DFT results

1. orthorhombic AlAg3Mg2 in Cmmm: r2SCAN shear modulus 35.6 GPa, Young's modulus 93.1 GPa, Poisson ratio 0.31, density 6.40 g/cm³, hydrostatic bulk modulus 81.3 GPa, universal anisotropy index 3.1
2. cubic In5MgS8 in F-43m: r2SCAN plasma frequency 2.81 eV, rms Fermi velocity 5.89 ×10⁵ m/s, resistivity times mean free path 37.5 ×10⁻¹⁶ Ω m²
3. trigonal PtNaKF6 in P312: r2SCAN mean Bader basin volume (K) 20.5 Å³, mean Bader basin volume (Na) 8.3 Å³, mean Bader basin volume (Pt) 12.4 Å³, mean Bader basin volume (F) 17.0 Å³
4. monoclinic NpMnY2O8 in C2/m: r2SCAN shifted to the HSE06 gap refractive index at 589 nm (at 13° from a) 2.06, refractive index at 589 nm (along b) 2.28, refractive index at 589 nm (at 19° from c) 2.30
5. rhombohedral VBe2TlF8 in R-3: r2SCAN+U calculated least direct gap 1.96 eV, calculated band gap with spin-orbit coupling 1.96 eV
6. cubic AuPdZrMg in F-43m: r2SCAN absorption of a small sphere in water (400 to 700 nm) 24 μm²/μm³, absorption of a small sphere in water (700 to 1350 nm) 8.0 μm²/μm³
7. orthorhombic IrRu5Ti6 in Immm: r2SCAN interband ε2 (0.5 eV) 32, interband ε2 (0.75 eV) 30, interband ε2 (1 eV) 22, interband ε2 (1.25 eV) 19, interband ε2 (1.5 eV) 21, interband ε2 (2 eV) 37
8. hexagonal Al3RuLa in P6_3/mmc: r2SCAN elastic constant (C11) 156 GPa, elastic constant (C12) 54.3 GPa, elastic constant (C13) 61.7 GPa, elastic constant (C33) 167 GPa, elastic constant (C44) 73.9 GPa
9. cubic SnPtPmLi in F-43m: r2SCAN mean Bader basin volume (Li) 3.7 Å³, mean Bader basin volume (Pm) 19.3 Å³, mean Bader basin volume (Pt) 28.2 Å³, mean Bader basin volume (Sn) 27.6 Å³
10. triclinic Y5Gd3O12 in P1: r2SCAN elastic constant (C11) 239 GPa, elastic constant (C12) 99.1 GPa, elastic constant (C13) 99.1 GPa, elastic constant (C22) 234 GPa, elastic constant (C23) 104 GPa, elastic constant (C33) 235 GPa
11. monoclinic AuAg8Mg2 in C2/m: r2SCAN formation energy -0.10 eV/atom
12. Cs3TlCe2Se6 in C2/m: r2SCAN+rVV10 shifted to the HSE06 gap calculated onset above band gap 0.17 eV, onset of direct absorption at 10 per μm 1.86 eV, direct absorption at 589 nm 15 per μm, efficiency of an ideal solar cell 0.5 μm thick by direct absorption 27.2 %
13. Ba8RhPt3 in R-3m: r2SCAN+rVV10 (remark: metallic, and in good metals electrons carry most of the heat) bulk over shear modulus 2.21, longitudinal sound speed 2.06 km/s, transverse sound speed 1.09 km/s, mean sound speed 1.22 km/s, Debye temperature 103 K, minimum lattice thermal conductivity 0.19 W/(m K)
14. tetragonal dinickel nitride in P4/mmm: r2SCAN shear modulus 85.0 GPa, Young's modulus 229 GPa, Poisson ratio 0.35, density 7.79 g/cm³, hydrostatic bulk modulus 242 GPa, universal anisotropy index 1.3
15. Rh4Cu5 in I4/mmm: r2SCAN resistivity times mean free path along worst axis 9.04 ×10⁻¹⁶ Ω m², spin polarisation of current 12 %
16. tetragonal PtRh6Ru in P4/mmm: r2SCAN elastic constant (C11) 455 GPa, elastic constant (C12) 210 GPa, elastic constant (C13) 203 GPa, elastic constant (C33) 454 GPa, elastic constant (C44) 188 GPa, elastic constant (C66) 210 GPa
17. monoclinic CoKB4O6F3 in P2_1/c: r2SCAN+U volume 10.1 Å³/atom; vs lab value: volume 10.04 Å³/atom (100 K, diffraction)
18. monoclinic CuCa in P2_1/m: r2SCAN electrons per atom (filled shells, Cu 3d) 9.9, band centre from the Fermi level (filled shells, Cu 3d) -3.04 eV
19. La2Pt3Al4Si in P-4m2: r2SCAN absorption of a small sphere in water (400 to 700 nm) 20 μm²/μm³, absorption of a small sphere in water (700 to 1350 nm) 5.6 μm²/μm³
20. orthorhombic Mn2DyO5 in Pbam: r2SCAN+U bulk modulus 179 GPa
21. Ca2CuZn2Sb3 in P63/mmc: r2SCAN+rVV10 mean Bader charge (Ca) 1.42 e, mean Bader charge (Cu) -0.27 e, mean Bader charge (Zn) 0.38 e, mean Bader charge (Sb) -1.11 e
22. orthorhombic Sc4PSe3 in Cmmm: r2SCAN wavelength (dip in reflectance) 530 nm, reflectance (dip in reflectance) 18 %
23. monoclinic Ga3W2V4C3 in C2/c: r2SCAN states at the Fermi level 0.48 per eV per atom
24. orthorhombic SnFeRb2Br6 in Immm: r2SCAN+U+rVV10 mean electron effective mass 1.20 m_e